DFT results

Experiment gives ZnSe0.5Te0.5 (alloy, F-43m) a band gap of 2.3 eV. We ran G0W0 from r²SCAN on Zn2TeSe (space group P-4m2) (gap: G0W0, wavelength: 480, thickness: 500) and found that its one-shot GW gap Eg to which the spectrum is adjusted is 2.28 eV.

When Cs3Sb2Br9 (P-3m1) is measured, the optical gap is 2.52 eV (powder, absorption edge). When Cs3Sb2Br9 (space group P-3m1) (gap: G0W0, wavelength: 589, thickness: 500) is calculated with G0W0 from r²SCAN, the one-shot GW gap Eg to which the spectrum is adjusted is 3.14 eV.